DFT results

Within HSE06, Pb₂SeS (P4/mmm) is found to have an a of 4.296 Å, a unit cell dimension c of 6.072 Å, a ρ of 7.786 g/cm^3, an average nearest-neighbor distance of 3.036 Å, a shortest bond length from Pb to its first coordination sphere of 3.036 Å and a distance from Pb to its farthest first-shell neighbor of 3.038 Å.
Within r²SCAN, Ca₄Bi₄O₈IBr₃ (Cm) (biaxial ε∥ = -0.5%, (010) plane) is found to have an a of 11.32 Å, a b-axis length of 11.25 Å, a unit cell dimension c of 6.947 Å, a ρ of 6.106 g/cm^3, an average nearest-neighbor distance of 2.480 Å and a shortest bond length from Ca to its first coordination sphere of 2.318 Å.
silicon(IV) selenide (P3̄m1) (under uniaxial strain of -1% in the [112̄0] direction) was studied in HSE06+D3, where its a equals 3.455 Å, its unit cell dimension c equals 6.266 Å, its ρ equals 4.799 g/cm^3, its average nearest-neighbor distance equals 2.435 Å, its shortest bond length from Se to its first coordination sphere equals 2.435 Å and its distance from Se to its farthest first-shell neighbor equals 2.450 Å. Measurements on unstrained SiSe2 (Ibam) find a density of 3.65 g/cm³.
Within PBEsol, Li₂MnBr₅ (Cm) is found to have an a of 10.17 Å, a b-axis length of 8.458 Å, a unit cell dimension c of 5.919 Å, a ρ of 3.732 g/cm^3, an average nearest-neighbor distance of 2.472 Å and a conventional unit cell angle β of 125.0 degrees.
Within HSE06, strontium nickelate (P6₃mc) is found to have an a of 5.405 Å, a unit cell dimension c of 4.778 Å, a ρ of 5.338 g/cm^3, an average nearest-neighbor distance of 2.003 Å, a shortest bond length from O to its first coordination sphere of 1.844 Å and a distance from O to its farthest first-shell neighbor of 1.859 Å.
FePt₆Ni (P4/mmm) (biaxial ε∥ = +4.5%, (001) plane) was studied in PBEsol, where its a equals 5.676 Å, its unit cell dimension c equals 7.220 Å, its ρ equals 18.35 g/cm^3, its average nearest-neighbor distance equals 2.698 Å, its shortest bond length from Fe to its first coordination sphere equals 2.697 Å and its distance from Fe to its farthest first-shell neighbor equals 2.838 Å.
Within r²SCAN, Hg₄STe₃ (R3m) is found to have an a of 4.546 Å, a unit cell dimension c of 44.46 Å, a ρ of 7.620 g/cm^3 and an average nearest-neighbor distance of 2.742 Å.
Ba₃ZnN₂O (P4/mmm) was studied in HSE06, where its a equals 4.098 Å, its unit cell dimension c equals 9.190 Å, its ρ equals 5.610 g/cm^3 and its average nearest-neighbor distance equals 2.282 Å.
Within r²SCAN+D3(BJ), Hf₂ZrSnS₈ (P1) (pressurized to 0.5 GPa) is found to have an a of 6.892 Å, a b-axis length of 7.265 Å, a unit cell dimension c of 11.23 Å, a ρ of 5.114 g/cm^3, an average nearest-neighbor distance of 2.532 Å and a shortest bond length from Zr to its first coordination sphere of 2.539 Å.
C40 vanadium disilicide (P6₂22) (under uniaxial strain of +1% in the [0001] direction) was studied in r²SCAN, where its a equals 4.527 Å, its unit cell dimension c equals 6.385 Å, its ρ equals 4.709 g/cm^3, its average nearest-neighbor distance equals 2.489 Å, its shortest bond length from V to its first coordination sphere equals 2.506 Å and its distance from V to its farthest first-shell neighbor equals 2.645 Å. Experiment gives unstrained VSi2 (P6222) a = 4.571, c = 6.372 Å. Experiment gives unstrained VSi2 (hexagonal, P6222) a density of 4.7 g/cm³.
half-Heusler MgCuSb (F-43m) was studied in r²SCAN, where its a equals 6.187 Å, its ρ equals 5.879 g/cm^3, its average nearest-neighbor distance equals 2.679 Å, its shortest bond length from Sb to its first coordination sphere equals 2.679 Å and its distance from Sb to its farthest first-shell neighbor equals 2.679 Å. Experiment gives it a = 6.164 Å (cubic).
CrTi₂HfC₂N₂ (Cm) (Cm ordered phase, 29% dissimilar pairs) was studied in r²SCAN, where its a equals 10.10 Å, its b-axis length equals 3.093 Å, its unit cell dimension c equals 10.68 Å, its ρ equals 7.647 g/cm^3, its average nearest-neighbor distance equals 2.110 Å and its conventional unit cell angle β equals 100.0 degrees.
KMnAs (P4/nmm) (pressurized to 4.5 GPa) was studied in PBEsol, where its a equals 3.761 Å, its unit cell dimension c equals 8.111 Å, its ρ equals 4.890 g/cm^3, its average nearest-neighbor distance equals 2.596 Å and its K-site bond length averaged over the 8 nearest neighbours equals 3.263 Å.
Within r²SCAN+D3(BJ), C10H4Br4N2 (Cc) (at 4 GPa) is found to have an a of 7.392 Å, a b-axis length of 19.46 Å, a unit cell dimension c of 7.651 Å, a ρ of 3.116 g/cm^3, an average nearest-neighbor distance of 1.343 Å and a shortest bond length from Br to its first coordination sphere of 1.889 Å. Experiment gives C10H4Br4N2 (Cc) a = 8.111, b = 20.376, c = 8.266 Å (110 K, X-ray diffraction, on the paper's own axes).
Hf₃Ru₃GeSi₂ (P6̄2m) was studied in r²SCAN, where its a equals 6.613 Å, its unit cell dimension c equals 3.753 Å, its ρ equals 11.30 g/cm^3 and its average nearest-neighbor distance equals 2.582 Å.
W₃MoGe₂Si₆ (Pm) (under uniaxial strain of +2% in the [010] direction) was studied in r²SCAN, where its a equals 4.551 Å, its b-axis length equals 4.673 Å, its unit cell dimension c equals 7.914 Å, its ρ equals 9.482 g/cm^3, its average nearest-neighbor distance equals 2.584 Å and its shortest bond length from Mo to its first coordination sphere equals 2.592 Å.
Within r²SCAN, Sr4Hf3O10 (I4/mmm) (at 15 GPa) is found to have an a of 3.995 Å, a unit cell dimension c of 28.28 Å, a ρ of 7.699 g/cm^3, an average nearest-neighbor distance of 2.135 Å, a shortest bond length from Hf to its first coordination sphere of 1.997 Å and a distance from Hf to its farthest first-shell neighbor of 2.027 Å.
Within r²SCAN, Nb₇C₂N₅ (Immm) (biaxial ε∥ = -2%, (010) plane) is found to have an a of 3.060 Å, a b-axis length of 4.444 Å, a unit cell dimension c of 21.78 Å, a ρ of 8.345 g/cm^3, an average nearest-neighbor distance of 2.168 Å and a shortest bond length from N to its first coordination sphere of 2.163 Å.
Within r²SCAN, NbPd (P4/nmm) is found to have an a of 3.311 Å, a unit cell dimension c of 6.038 Å, a ρ of 10.00 g/cm^3 and an average nearest-neighbor distance of 2.704 Å.
Within HSE06+D3, CH₃N₃O₂Se (P1̄) (biaxial ε∥ = +0.8%, (010) plane) is found to have an a of 5.856 Å, a b-axis length of 6.037 Å, a unit cell dimension c of 7.905 Å, a ρ of 2.290 g/cm^3, an average nearest-neighbor distance of 1.267 Å and a shortest bond length from C to its first coordination sphere of 1.087 Å.
Within r²SCAN+rVV10, Ga₃B₄N₄P₃ (R3m) (pressurized to 1.5 GPa) is found to have an a of 2.966 Å, a unit cell dimension c of 61.20 Å, a ρ of 4.287 g/cm^3, an average nearest-neighbor distance of 1.807 Å, a shortest bond length from P to its first coordination sphere of 1.858 Å and a distance from P to its farthest first-shell neighbor of 1.959 Å.
Within r²SCAN, BaSr3O8 (Pmm2) is found to have an a of 5.004 Å, a b-axis length of 5.360 Å, a unit cell dimension c of 8.257 Å, a ρ of 3.961 g/cm^3, an average nearest-neighbor distance of 1.845 Å and a shortest bond length from O to its first coordination sphere of 1.498 Å.
Within HSE06, CsScS2 (P63/mmc) is found to have an a of 3.878 Å, a unit cell dimension c of 15.84 Å, a ρ of 3.895 g/cm^3, an average nearest-neighbor distance of 2.825 Å, a shortest bond length from Cs to its first coordination sphere of 3.420 Å and a distance from Cs to its farthest first-shell neighbor of 3.420 Å.
Within r²SCAN, La₄Ir₃Zn (Pmm2) (under uniaxial strain of +1.5% in the [100] direction) is found to have an a of 4.096 Å, a b-axis length of 4.429 Å, a unit cell dimension c of 10.95 Å, a ρ of 10.01 g/cm^3, an average nearest-neighbor distance of 2.846 Å and a shortest bond length from La to its first coordination sphere of 2.819 Å.
Within r²SCAN, HfFeAl5 (P4/mmm) (-3.6% biaxial strain in the (110) plane) is found to have an a of 4.070 Å, a unit cell dimension c of 6.410 Å, a ρ of 5.787 g/cm^3, an average nearest-neighbor distance of 2.500 Å, a shortest bond length from Al to its first coordination sphere of 2.387 Å and a distance from Al to its farthest first-shell neighbor of 2.971 Å.
Tb₂V₂Hg (P2/m) was studied in PBE, where its a equals 4.178 Å, its b-axis length equals 3.378 Å, its unit cell dimension c equals 8.246 Å and its conventional unit cell angle β equals 104.5 degrees.
Within r²SCAN, SiSn (I4̄) is found to have an a of 9.461 Å, a unit cell dimension c of 5.995 Å, a ρ of 4.543 g/cm^3 and an average nearest-neighbor distance of 2.514 Å.
Pd3Cu3Au2 (Cmmm) was studied in r²SCAN, where its a equals 7.458 Å, its b-axis length equals 7.843 Å, its unit cell dimension c equals 3.940 Å, its ρ equals 13.03 g/cm^3, its average nearest-neighbor distance equals 2.663 Å and its shortest bond length from Cu to its first coordination sphere equals 2.618 Å.
Within r²SCAN, Ba₃Ga₂O₆ (I4/mmm) (pressurized to 10 GPa) is found to have an a of 3.873 Å, a unit cell dimension c of 21.03 Å, a ρ of 6.816 g/cm^3, an average nearest-neighbor distance of 2.111 Å, a shortest bond length from Ba to its first coordination sphere of 2.602 Å and a distance from Ba to its farthest first-shell neighbor of 2.804 Å.
Within r²SCAN, In₄AlP₄Sb (Imm2) (pressurized to 1 GPa) is found to have an a of 4.182 Å, a b-axis length of 4.183 Å, a unit cell dimension c of 29.53 Å, a ρ of 4.705 g/cm^3, an average nearest-neighbor distance of 2.530 Å and a shortest bond length from Sb to its first coordination sphere of 2.746 Å.
Within HSE06, BaSnO3 (R-3) (at 15 GPa) is found to have an a of 5.550 Å, a unit cell dimension c of 16.04 Å, a ρ of 7.079 g/cm^3, an average nearest-neighbor distance of 2.116 Å, a shortest bond length from Ba to its first coordination sphere of 2.491 Å and a distance from Ba to its farthest first-shell neighbor of 2.677 Å. In the lab, BaSnO3 (cubic, Pm-3m) at ambient pressure shows a density of 7.24 g/cm³ (298 K).
Sr4CuAuAs2 (P4/mmm) (P4/mmm order with 33% unlike pairs) was studied in r²SCAN, where its a equals 5.384 Å, its unit cell dimension c equals 7.607 Å, its ρ equals 5.729 g/cm^3 and its average nearest-neighbor distance equals 3.265 Å.